DFT results

- GeS<sub>2</sub>-II, neutral interstitial Xe, cell size N<sub>atoms</sub> = 30: r2SCAN theoretical maximum bandgap in the neighbourhood of the Fermi energy 2.401 eV, theoretical HOMO-LUMO gap 2.401 eV; vs measured: undoped GeS2 (phase not stated): band gap 3.4 eV
- Mn<sub>2</sub>NiO<sub>8</sub>, two-dimensional structure: PBEsol theoretical maximum bandgap in the neighbourhood of the Fermi energy 0.308 eV, theoretical HOMO-LUMO gap 0.308 eV
- triclinic MoO<sub>3</sub> in P1, neutral Mo vacancy defect (site 3 of 4), cell size N<sub>atoms</sub> = 32: SCAN+rVV10 theoretical maximum bandgap in the neighbourhood of the Fermi energy 1.212 eV, theoretical HOMO-LUMO gap 1.212 eV; vs measured: undoped MoO3 (Pnma): optical gap 3.05 eV
- Ca2Al2Se5 in P-3m1: HSE06+D3(BJ) theoretical maximum bandgap in the neighbourhood of the Fermi energy 1.729 eV, theoretical HOMO-LUMO gap 1.729 eV
- monoclinic GdTaO<sub>4</sub> in P2/c: HSE03 theoretical maximum bandgap in the neighbourhood of the Fermi energy 5.374 eV, theoretical HOMO-LUMO gap 5.374 eV, largest local magnetic moment (spin contribution) 6.936 μB
- B1 SrO, In substituting for Sr, 1 of 16 replaced: HSE06 theoretical maximum bandgap in the neighbourhood of the Fermi energy 2.131 eV, theoretical HOMO-LUMO gap 0.572 eV; vs measured: undoped SrO (Fm-3m): band gap 5.7 eV
- monoclinic B<sub>7</sub>P<sub>4</sub>AsSb<sub>2</sub> in Cm, neutral interstitial Li, cell size N<sub>atoms</sub> = 42: MS1 theoretical maximum bandgap in the neighbourhood of the Fermi energy 1.052 eV, theoretical HOMO-LUMO gap 0.000 eV
- thortveitite-type Zn<sub>2</sub>V<sub>2</sub>O<sub>7</sub>, Co substituting for vanadium, doped with 16.7% cobalt: HSE06 (remark: doubtful) theoretical maximum bandgap in the neighbourhood of the Fermi energy 1.153 eV
- Ga4Al4As7Sb in Cm, Ge substituting for Al (site 4 of 4), 1 in 8: HSE06 (remark: doubtful) theoretical maximum bandgap in the neighbourhood of the Fermi energy 0.422 eV, total spin moment m<sub>s</sub> of the cell 0.001 μB, largest local magnetic moment (spin contribution) 0.000 μB
- Zr2N2O in I4/mmm: r²SCAN+D3(BJ) theoretical maximum bandgap in the neighbourhood of the Fermi energy 2.052 eV, theoretical HOMO-LUMO gap 2.052 eV
- orthorhombic AlBiO<sub>4</sub> in Cmmm: HSE06 theoretical maximum bandgap in the neighbourhood of the Fermi energy 2.164 eV, theoretical HOMO-LUMO gap 1.457 eV
- kyanite (Al2SiO5) in P-1, In substituting for Si (site 1 of 2), 1 in 4: HSE06 theoretical maximum bandgap in the neighbourhood of the Fermi energy 3.943 eV, theoretical HOMO-LUMO gap 2.180 eV, total spin moment m<sub>s</sub> of the cell 1 μB, largest local magnetic moment (spin contribution) 0.483 μB; vs measured: undoped Al2SiO5 (kyanite, P-1): band gap 9.4 eV (300 K, normal-incidence specular reflectance)
- rhombohedral Rb<sub>4</sub>PbBr<sub>6</sub> in R-3c, neutral Rb vacancy defect (6-fold site), cell size N<sub>atoms</sub> = 44: DD-RSH-CAM (remark: doubtful: the k-mesh, or the interpolation on it, may be too coarse) theoretical maximum bandgap in the neighbourhood of the Fermi energy 4.885 eV
- tetragonal ZnIr<sub>2</sub>Te<sub>4</sub> in I4<sub>1</sub>/amd, Ga substituting for Zn, 1 of 4 replaced: r2SCAN theoretical maximum bandgap in the neighbourhood of the Fermi energy 0.369 eV, theoretical HOMO-LUMO gap 0.000 eV
- orthorhombic GeSi<sub>7</sub> in Pmma, neutral Ge on the Si site (site 2 of 5), cell size N<sub>atoms</sub> = 32: HSEsol theoretical maximum bandgap in the neighbourhood of the Fermi energy 0.992 eV, theoretical HOMO-LUMO gap 0.992 eV
- In5AlN5As in P3m1, neutral O interstitial, 36-atom cell: HSE06 theoretical maximum bandgap in the neighbourhood of the Fermi energy 0.414 eV, theoretical HOMO-LUMO gap 0.000 eV
- orthorhombic Cd<sub>2</sub>Zn<sub>2</sub>SSe<sub>3</sub> in Amm2, neutral Cd vacancy defect, cell size N<sub>atoms</sub> = 32: BEEF-vdW (remark: doubtful: the moment doesn't fit the electron count, so bands are partly filled on this k-mesh) theoretical maximum bandgap in the neighbourhood of the Fermi energy 1.008 eV, theoretical HOMO-LUMO gap 0.000 eV
- orthorhombic Fr<sub>2</sub>CdSe<sub>2</sub> in Ibam, Ga substituting for Cd, 1 of 6 replaced: r²SCAN50 (remark: doubtful: the cell isn't fully relaxed) theoretical maximum bandgap in the neighbourhood of the Fermi energy 2.395 eV, total spin moment m<sub>s</sub> of the cell 1 μB, largest local magnetic moment (spin contribution) 0.240 μB
- Ge2As2Te5 in P-3m1, Pt substituting for Te (next to 3 As), 5% Pt: HSE06 theoretical maximum bandgap in the neighbourhood of the Fermi energy 0.401 eV, theoretical HOMO-LUMO gap 0.401 eV
- ε-InSe in P-6m2: DD-r²SCANH theoretical maximum bandgap in the neighbourhood of the Fermi energy 1.500 eV, theoretical HOMO-LUMO gap 1.500 eV; vs measured: band gap 1.31 eV (4 K, near-band-edge photoluminescence peak)
- hexagonal InGaS<sub>3</sub> in P6<sub>1</sub>, Se substituting for S (site 2 of 3), 1 of 18 replaced: r²SCAN+D4 theoretical maximum bandgap in the neighbourhood of the Fermi energy 2.508 eV, theoretical HOMO-LUMO gap 2.508 eV; vs measured: undoped InGaS3 (P61): band gap 2.73 eV (imaging spectroscopic ellipsometry)
- monoclinic GaAl<sub>7</sub>P<sub>4</sub>As<sub>4</sub> in Cm, Pb substituting for Al (site 3 of 7), doped with 14.3% lead: SCAN+rVV10 theoretical maximum bandgap in the neighbourhood of the Fermi energy 0.855 eV, theoretical HOMO-LUMO gap 0.000 eV
- monoclinic Ba<sub>2</sub>ThCu<sub>2</sub>S<sub>5</sub> in C2/m: HSE06 theoretical maximum bandgap in the neighbourhood of the Fermi energy 1.869 eV, theoretical HOMO-LUMO gap 1.869 eV; vs measured: band gap 1.86 eV (single crystal, single-crystal optical measurement)
- monoclinic YNbO<sub>4</sub>, Ru substituting for Y, 1 of 4 replaced: HSE06 theoretical maximum bandgap in the neighbourhood of the Fermi energy 2.623 eV, theoretical HOMO-LUMO gap 2.623 eV, total spin moment m<sub>s</sub> of the cell 5 μB, largest local magnetic moment (spin contribution) 3.716 μB; vs measured: undoped YNbO4 (C2/c): optical gap 4.1 eV (absorbance spectrum)
- monoclinic KNa<sub>2</sub>PO<sub>3</sub>S in Cm: AM05 theoretical maximum bandgap in the neighbourhood of the Fermi energy 4.015 eV, theoretical HOMO-LUMO gap 4.015 eV
- monoclinic Sc<sub>2</sub>InN<sub>3</sub> in P2/m, Ge substituting for In, 1 of 4 replaced: TM theoretical maximum bandgap in the neighbourhood of the Fermi energy 0.550 eV, theoretical HOMO-LUMO gap 0.000 eV
- trigonal Ga<sub>7</sub>AlTe<sub>2</sub>Se<sub>6</sub> in P3m1: PBEsol+D3 theoretical maximum bandgap in the neighbourhood of the Fermi energy 0.672 eV, theoretical HOMO-LUMO gap 0.672 eV
- trigonal Ba<sub>2</sub>CaS<sub>3</sub> in P-3m1, La substituting for Ba, doped with 25% lanthanum: HSE06 theoretical maximum bandgap in the neighbourhood of the Fermi energy 2.304 eV, theoretical HOMO-LUMO gap 0.000 eV
- rhombohedral Ca<sub>2</sub>AgO<sub>6</sub>I in R3: r2SCAN (remark: doubtful) theoretical maximum bandgap in the neighbourhood of the Fermi energy 1.586 eV
- orthorhombic Na<sub>3</sub>BrI<sub>2</sub> in Immm, neutral Na vacancy defect (site 2 of 2), cell size N<sub>atoms</sub> = 30: HSE06 theoretical maximum bandgap in the neighbourhood of the Fermi energy 4.448 eV, theoretical HOMO-LUMO gap 0.023 eV, largest local magnetic moment (spin contribution) 0.207 μB
- wurtzite ZnS in P63mc, Te substituting for S, 5.56% Te: DD-r²SCANH theoretical maximum bandgap in the neighbourhood of the Fermi energy 3.702 eV, theoretical HOMO-LUMO gap 3.702 eV; vs measured: undoped ZnS (2H, P63mc): band gap 3.91 eV (2 K, gap at Gamma)
- rhombohedral Lu<sub>2</sub>ScAlO<sub>6</sub> in R3: PBEsol theoretical maximum bandgap in the neighbourhood of the Fermi energy 4.084 eV, theoretical HOMO-LUMO gap 4.084 eV